DFT results

1. Cl₂ILi₃ [I4/mmm], (110)-oriented surface, 13.7 Å thin film: LAK (remark: doubtful: it includes the strain energy of another functional's geometry) specific surface energy 0.0 J m⁻²
2. Mo₃S₆Se₂Ta [Pm], neutral molybdenum self-interstitial (Moᵢ), 24-atom host supercell, chemical potentials taken from the elemental phases: PBE+D3(BJ) (remark: doubtful: the cells may differ in a second way, such as a distortion that only some of them made, so their differences needn't come from the stated change) ΔE_f 0.4 eV
3. ordered Sc₀.₅Al₀.₅N [P3m1], (11-20)-oriented surface, 6.7 Å thin film: PBE specific surface energy 1.4 J m⁻²
4. tungsten tetraboride (WB₄) [Immm], neutral tungsten vacancy defect (VW), biaxially strained by +1.5% in the (001) plane, cell of 40 atoms: PBEsol avg. 1NN radial relaxation around the defect (+ outward, − inward) -0.057 Å, largest host-atom relaxation distance 0.083 Å
5. Ge₂NiPd [P2₁/m]: PBEsol lattice constant a 5.557 Å, cell length b 3.492 Å, c-axis lattice parameter 5.983 Å, density ρ 8.879 g/cm3, mean nearest-neighbour (NN) spacing 2.388 Å, lattice angle β of the conventional cell 90.32 degrees
6. KMnBi [P4/nmm], neutral Bi-on-Mn antisite, 24-atom cell, from the pure elements: MACE-MPA-0 (machine-learned potential) ΔE_f -0.2 eV
7. CHf₂N₂Zr [Imm2], neutral zirconium vacancy defect (VZr), 30-atom simulation cell: PBEsol N(E) within ~0.4 eV of E_F 0.212 states/eV per atom
8. BFeNi [Ima2], (010)-oriented surface, 5.0 Å thin film: PBEsol net spin moment 0.8 μ_B/atom
9. cubic caesium cadmium chloride [Pm-3m]: revPBE+D3(BJ) calculated E_g 1.9 eV [expt.: CsCdCl3 (P63/mmc): optical gap = 4.75 eV (optical absorption)]
10. AlCNb₂ MAX phase [P6₃/mmc], hafnium at the niobium position (HfNb), substitution level 1/16: r2SCAN+SOC N(E) within ~0.4 eV of E_F 0.335 states/eV per atom
11. MgO₂Pb [P4mm], 2D sheet, 4 ML: r2SCAN+rVV10 (remark: doubtful) ionization potential (IP) 4.5 eV
12. InGaPAs [R3m], neutral Ga interstitial, under +1.5% of biaxial strain in the (0001) plane (on the ordered crystal's own axes), 28-atom cell, from the pure elements: LDA ΔE_f 2.1 eV
13. YRu2Si2 [I4/mmm], (100) surface, 4.1 Å film: rev-vdW-DF2 N(E) within ~0.2 eV of E_F 0.981 states/eV per atom
14. Li₂NbO₆Ta [R3], neutral tantalum vacancy defect (VTa), 40-atom host supercell, chemical potentials taken from the elemental phases: PBE ΔE_f 16.2 eV
15. cubic lutetium dihydride, tantalum at the lutetium position (TaLu), substitution level 1/8: r2SCAN N(E) within ~0.4 eV of E_F 0.187 states/eV per atom
16. Fe3Co3NiPd2 [P31m]: EAM (force field) compression modulus 154 GPa
17. cassiterite (stannic oxide), (100)-oriented surface, 7.2 Å thin film: HSE06@PBE ionization potential (IP) 9.2 eV [expt.: SnO2 (P42/mnm): ionisation energy = 7.9 eV (valence band maximum relative to vacuum)]
18. dizirconium silicide (Zr₂Si) [I4/mcm], (101)-oriented surface, 4.1 Å thin film: PET-OMat-S (machine-learned potential) specific surface energy 1.9 J m⁻²
19. potassium niobium oxide (KNbO₃) [Pm], neutral oxygen vacancy defect (VO) (6-fold site), 30-atom simulation cell: LDA (remark: doubtful) total spin magnetic moment of the cell 0.001 μ_B
20. CrB-type calcium monosilicide [Cmcm], (001)-oriented surface, 5.8 Å thin film: PET-OMAD-S (machine-learned potential) specific surface energy 1.0 J m⁻²
21. CrP₂Se₈V [C2], 2D sheet, 2 ML: rVV10 net spin moment 0.4 μ_B/atom
22. Ba₄Ge₂SSe₄Te₃ [Pm]: r2SCAN hole effective mass (harmonic mean over directions) 0.577 m_0, enthalpy of mixing ΔH_mix from the P21/m end members Ba₂GeSe₂Te₂ and Ba₂GeSe₂S₂ 7.533 meV per atom
23. Co₂MoTa₃ [Fmm2], (110)-oriented surface, 4.2 Å thin film: r2SCAN N(E) within ~0.2 eV of E_F 1.080 states/eV per atom
24. willemite-II trisilicon tetranitride, neutral nitrogen vacancy defect (VN), in the silicon-rich limit, using a cell of 28 atoms: LAK (remark: doubtful: it includes the strain energy of another functional's geometry) ΔE_f 4.1 eV